Benchmark for C13H8Br2O (Ccc2)

### Volume
| source | value | notes |
|---|---|---|
| r2SCAN+rVV10 | 11.6 Å³/atom | calculated |
| expt. | 12.47 Å³/atom | 293 K, diffraction |
| expt. | 12.03 Å³/atom | 103 K, diffraction |